First-principles data

r2SCAN meta-GGA run on NaAgAsCl6 in C2 finished: computed band gap = 0.00 eV
HISS run on Sn2CuO2Cl2 in C2/m finished: computed band gap = 1.98 eV
DFT-LDA run on Ga2Al3P3As2 in Imm2, at 3 GPa finished: computed band gap = 1.28 eV
DFT-LDA run on WNbSSe₃ in P3m1, trigonal, (0001)-plane biaxial strain: +1.6% finished: computed band gap = 0.00 eV
HSE06 hybrid DFT run on barium indium oxide (Ba₂In₂O₅) in C2/m, monoclinic finished: computed band gap = 3.18 eV; vs experiment: Ba2In2O5 (Ima2): optical gap = 2.94 eV (at an unstated temperature, by diffuse reflectance spectroscopy, on a polycrystal)
GW (G0W0@r2SCAN) run on Ge₃Se₄O₂ in P1, triclinic, (010)-plane biaxial strain: +1.2% finished: computed band gap = 2.59 eV
HSE06 hybrid DFT run on PNO in I212121 finished: computed band gap = 6.87 eV
HSEsol run on AlGaNP in Pmc2₁, orthorhombic, 9 GPa finished: computed band gap = 1.09 eV
r2SCAN meta-GGA run on La₂Rh₂Ag intermetallic in P2/m, monoclinic, (001)-plane biaxial strain: +1.2% finished: computed band gap = 0.00 eV
HSE06 hybrid DFT run on magnesium bismuth oxide (MgBiO₃) in R3̄, rhombohedral, (101̄0)-plane biaxial strain: +1% finished: computed band gap = 1.89 eV
RS-DDH run on Zn₂PbRbCsS₄ in Cm, monoclinic finished: computed band gap = 2.73 eV
HSE06 hybrid DFT run on rock-salt GaTe in Fm3̄m, cubic, uniaxial strain ε = -1% along [111] finished: computed band gap = 0.00 eV; vs experiment: unstrained GaTe (C2/m): band gap = 1.66 eV (298 K)
DFT-LDA run on α-V2O5 in Pmmn, +3% biaxial strain in the (100) plane, other dimensions held (remark: doubtful: it relaxed to a cell whose proportions differ from the given one's by over 8%) finished: computed band gap = 1.48 eV; vs experiment: unstrained V2O5 (orthorhombic, Pmmn): optical gap = 2.2 eV (single crystal, optical absorption edge)
HSE12 run on CoCu₇ intermetallic in Fm3̄m, cubic (remark: not the ground state) finished: computed band gap = 0.00 eV
HSE06 hybrid DFT run on Ca2Mg2Au4AlGa in C222, -4.5% biaxial strain in the (010) plane finished: computed band gap = 0.00 eV
WC run on RhPtAl₂ intermetallic in Cmmm, orthorhombic finished: computed band gap = 0.00 eV